DFT results

Zr3SSe3Te2 in P3m1, No. 156 was studied in r2SCAN+D3(BJ), where its mean atomic volume equals 26.8 Å^3/atom.
Mg5SSeTe3 in R3m, No. 160 was studied in DFT (r2SCAN), where its mean atomic volume equals 29.8 Å^3/atom.
Within MACE-MPA-0 (machine-learned potential), BaLaAgS3 in Cmcm, No. 63 (under uniaxial strain of -3% in the [001] direction) is found to have a mean atomic volume of 26.3 Å^3/atom.
ScAlBi2O6 in Cm was studied in DFT (r2SCAN), where its mean atomic volume equals 13.2 Å^3/atom.
Within DFT (LDA), Mn2SnS4 in Cmmm, No. 65 is found to have a mean atomic volume of 18.1 Å^3/atom.
wurtzite BeTe (+0.75% (11-20) biaxial strain) was studied in WC, where its mean atomic volume equals 22.4 Å^3/atom.
Within DFT-PBEsol, Al8PAs6Sb in R3m, No. 160 is found to have a mean atomic volume of 23.3 Å^3/atom.
ZrTiSi in I4/mmm was studied in DFT (r2SCAN), where its mean atomic volume equals 17.6 Å^3/atom.
Within DFT (LDA), BaPtZn2Si in I4mm is found to have a mean atomic volume of 19.3 Å^3/atom.
Cd3SeC3 in P-6m2 was studied in DFT-PBEsol, where its mean atomic volume equals 16.1 Å^3/atom.
Mg2Ir3Zn3 in Amm2, No. 38 was studied in vdW-DF2 (remark: doubtful: this method may have relaxed the cell to another structure than the given one), where its mean atomic volume equals 16.6 Å^3/atom.
Within hybrid DFT (HSE06), NiTaP2 in P63/mmc, No. 194 is found to have a mean atomic volume of 13.8 Å^3/atom.
Within DFT-PBEsol, YPd5Ga in P4/mmm is found to have a mean atomic volume of 16.5 Å^3/atom.
Within HISS, β-CoGa is found to have a mean atomic volume of 11.2 Å^3/atom. As measured, it has a volume of 11.98 Å³/atom (diffraction).
Within DFT-PBEsol, Ba2CuPdSn6 in Amm2 is found to have a mean atomic volume of 26.2 Å^3/atom.
Within optB88-vdW, Pb2SnGeP4 in I-4 is found to have a mean atomic volume of 26.9 Å^3/atom.